DFT results

At the HSE12 level, ZnCu2Zr (space group No. 225) shows a computed E_g of 0.00 eV.

At the GFN1-xTB (tight binding) level, NbTiSe4 (space group No. 10) (ε_biax = -1% in the (001) plane) (remark: doubtful: it relaxed to a cell whose proportions differ from the given one's by over 8%) shows a computed E_g of 0.00 eV.

At the HSE level, ordered In0.75Ga0.25P (space group No. 38) shows a computed E_g of 1.60 eV. In the lab, In0.75Ga0.25P (P63mc) shows a band gap of 1.6 eV (nanostructure, 10 K, photoluminescence assigned to band-to-band emission).

At the mBJ level, InBiCl6 (space group P312) shows a computed E_g of 4.74 eV.

According to HSE, InNa3I5Cl (space group No. 1) has a computed E_g of 2.56 eV.

According to SCAN+rVV10, Mg4S2SeTe (space group No. 99) has a computed E_g of 1.61 eV.

At the DFT-LDA level, LaAcK2Se4 (space group No. 10) shows a computed E_g of 2.22 eV.

According to HSE12+SOC, Al2CuMo3 (space group No. 6) (lattice parameters set to Ti3CuAl2 values) has a computed E_g of 0.00 eV.

According to DFT-LDA, Hg4CdSeTe4 (space group No. 160) (+4.5% biaxial strain in (11-20), no Poisson relaxation) has a computed E_g of 0.00 eV.

According to HSE, ScLu3C2F4 (space group No. 8) has a computed E_g of 1.85 eV.

According to GGA-PBEsol, Al4Mo3Nb (space group No. 6) has a computed E_g of 0.00 eV.

At the WC level, B2 iron monosilicide shows a computed E_g of 0.00 eV. Experiment gives FeSi (B20 (ε), P213) a band gap of 0.05 eV.

According to HSE, K2AuBr2Cl2 (space group Cmmm) (-1.5% biaxial strain in the (001) plane) has a computed E_g of 0.00 eV.

According to r2SCANh, In2YKI6 (space group No. 146) has a computed E_g of 3.41 eV.

At the MS2 level, ordered Ta0.5Nb0.5Bi (space group No. 25) (+2% biaxial strain in (010), no Poisson relaxation) shows a computed E_g of 0.00 eV.

At the BLYP level, CdSrBaB2O6 (space group No. 8) shows a computed E_g of 3.38 eV.